Experiment gives Sb2Te3 (R-3m) at ambient pressure a volume of 31.97 Å³/atom (302 K, diffraction). According to PBE+D3(BJ), Sb2Te3 (R-3m) (under 1 GPa pressure) has an atomic volume of 30.8 A^3/atom.
According to DFT (PBE), MnFe4Pt5 (P2/m) (remark: not the ground state) has a density of states within about 0.2 eV of the Fermi energy of 0.731 states/eV per atom, a spin polarization ratio near the Fermi energy of -26.47 % and a largest atomic spin magnetic moment of 3.481 Bohr magnetons.
Measurements on CoF2 (P42/mnm) find a bulk modulus of 102 GPa. At the DFT (PBE) level, rutile-type CoF2 shows a K_0 of 103 GPa.
At the rev-vdW-DF2 level, Mg3GeO4 (Cm) (under 6 GPa pressure) shows an atomic volume of 10.3 A^3/atom.
At the PET-MAD-S 1.6 (machine-learned potential) level, AuAg2CuIn (R3m) (remark: without LO-TO splitting) shows a maximum zone-center phonon frequency (no LO-TO splitting) of 190 cm⁻¹.
According to MACE-MPA-0 (machine-learned potential), Ge2BiGaTe5 (P3m1) (P3m1 order with 30% unlike pairs) (remark: doubtful: it includes the strain energy of another functional's geometry) has a formation energy of -0.18 eV/atom.
At the DFT (PBEsol) level, In2GaAlAs4 (Pmm2) ((010) biaxial strain, ε = +1.2%) shows an atomic volume of 25.8 A^3/atom.
At the DFT (PBE) level, a sheet of PtSSe shows a valence band maximum below the vacuum level of 5.86 eV.
In the lab, AlAs (zinc blende, F-43m) shows a highest zone-centre phonon of 363 cm⁻¹ (Raman). At the MACE-MPA-0 (machine-learned potential) level, NaCl-type AlAs (remark: without LO-TO splitting) shows a maximum zone-center phonon frequency (no LO-TO splitting) of 174 cm⁻¹.
According to PBE+D3, Mg3PAs (Pmm2) (remark: doubtful) has a hole eff. mass (directional harmonic avg.) of 0.575 m_0.
Experiment gives unstrained NaI (Fm-3m) a band gap of 5.9 eV (at an uncertain temperature). According to GW (G₀W₀@LDA), NaI (Fm-3m) (+1.2% biaxial strain in the (001) plane) has a calculated smallest direct gap of 5.616 eV.
At the WC level, MnCo4Ni3 (P-4m2) shows a density of states within about 0.2 eV of the Fermi energy of 0.984 states/eV per atom, a spin polarization ratio near the Fermi energy of -24.34 % and a largest atomic spin magnetic moment of 2.923 Bohr magnetons.
According to DFT (r2SCAN), PbB2GeO6 (R-3) (remark: doubtful: it includes the strain energy of another functional's geometry) has a formation energy of -2.16 eV/atom.
At the DFT (PBE) level, K4BiPO5 (Amm2) shows an atomic volume of 22.9 A^3/atom.
At the DFT (PBEsol) level, AgNiCu2 (P4mm) (remark: without LO-TO splitting) shows a maximum zone-center phonon frequency (no LO-TO splitting) of 259 cm⁻¹.
According to PBE+U, Sr3Co2O5F2 (I4/mmm) has a largest atomic spin magnetic moment of 2.070 Bohr magnetons.
At the DFT (LDA) level, PdPtGeSi (Pm) (under uniaxial strain of -3.6% in the [001] direction, other dimensions fixed) shows a density of states within about 0.4 eV of the Fermi energy of 0.265 states/eV per atom.
At the DFT (PBE) level, CaSnZr2O6 (Pmm2) shows an atomic volume of 15.3 A^3/atom.
At the RPBE level, WCr7N8 (P3m1) (remark: doubtful: it includes the strain energy of another functional's geometry) shows a formation energy of -0.24 eV/atom.
According to DFT (PBEsol), a 2D form of SnWS4 has a density of states within about 0.2 eV of the Fermi energy of 0.285 states/eV per atom.
At the DFT (PBE) level, Al6PAs3Sb2 (Cm) (under 2 GPa pressure) shows a first-shell Sb bond distance (max.) of 2.655 angstrom and a volume change of -2.980 %.
According to DFT (PBE), FeAl (Pm-3m) ((001) biaxial strain, ε = -0.8%) has a lowest optical phonon frequency at Γ (imaginary shown as negative) of 349.8 cm⁻¹.
At the DFT (PBEsol) level, Sr2ZrTiO6 (Amm2) (under 4 GPa pressure) shows an atomic volume of 12.8 A^3/atom.
According to DFT (PBE), SrMn3V4O12 (Im-3) has a formation energy of -2.20 eV/atom.
In the lab, PbS0.5Se0.5 (alloy, Fm-3m) shows a band gap of 0.33 eV (300 K). According to r2SCAN+rVV10, ordered PbS0.5Se0.5 (P4/nmm) has a calculated smallest direct gap of 0.605 eV.
According to rev-vdW-DF2, FeNbSe4 (P2/m) (under 2 GPa pressure) has a unit-cell parameter a of 5.680 angstrom, a b of 3.410 angstrom, a cell parameter along the c axis of 6.007 angstrom, a crystallographic density D_x of 6.632 g/cm³, a mean NN distance of 2.449 angstrom and a smallest first-neighbour distance of iron of 2.415 angstrom.
According to DFT (PBEsol), a 2D form of VTe2 has a spin polarization ratio near the Fermi energy of -22.32 % and an average in-plane Young's modulus Y_2D of 49.08 N/m.
According to PET-MAD-S 1.6 (machine-learned potential), AlGa2P3 (Imm2) (under 8 GPa pressure) has an atomic volume of 18.7 A^3/atom.
As measured, Na (Im-3m) has a volume of 37.98 Å³/atom (78 K, diffraction). At the PBE+D3(BJ) level, Na (Im-3m) shows an atomic volume of 34.8 A^3/atom.
At the DFT (PBEsol) level, Ni3TeO6 (R3) ((0001) biaxial strain, ε = -1%) (remark: doubtful: the gap is so narrow that the bands may be inverted) shows a CBM effective mass of 0.46 m_0.
At the rigid-ion Morse (force field) level, MgZn4O5 (Cm) (remark: without LO-TO splitting) shows a maximum zone-center phonon frequency (no LO-TO splitting) of 652 cm⁻¹.
According to AM05, rock-salt VC (remark: without LO-TO splitting) has a maximum zone-center phonon frequency (no LO-TO splitting) of 576 cm⁻¹.